Within MS-B86bl, KNbO3 (Amm2) (+1.6% biaxial strain parallel to (010), zero out-of-plane strain) is found to have an energy relative to the unstrained cell of 5.364 meV/atom and a mean in-plane stress, positive in tension of 4.187 GPa. TaPO5 (P4/nmm) (at 10 GPa) was studied in PBEsol, where its lowest optical phonon at the zone centre (negative if imaginary) equals -111.4 cm⁻¹, its mean electronic relative permittivity equals 4.164, its long-wavelength refractive index (mean over directions) equals 2.041 and its birefringence (extraordinary less ordinary index) equals 0.105. wurtzite GaN (P63mc) (+3% biaxial strain parallel to (10-10), zero out-of-plane strain) was studied in PBE0 (remark: without LO-TO splitting), where its highest zone-center phonon frequency equals 654 cm-1. As measured, unstrained GaN (P63mc) has a highest zone-centre phonon of 692 cm⁻¹ (300 K, inelastic x-ray scattering). Cd2CuGaSe4 (I-4) was studied in SevenNet-l3i5 (machine-learned potential) (remark: without LO-TO splitting), where its highest zone-center phonon frequency equals 220 cm-1. Mg2Pd3Sc4Zn3 (Imm2) was studied in r2SCAN+SOC, where its theoretical band gap equals 0.00 eV. ordered Ba0.25Sr0.75O (Pm-3m) (-2% biaxial strain parallel to (001)) was studied in LDA+SOC (remark: without LO-TO splitting), where its highest zone-center phonon frequency equals 333 cm-1. BaPdZn2 (R-3m) was studied in PBEsol, where its volume equals 23.3 Å³/atom. Within LDA, L12 Cu3Pd (at 3 GPa) (remark: without LO-TO splitting) is found to have a highest zone-center phonon frequency of 268 cm-1.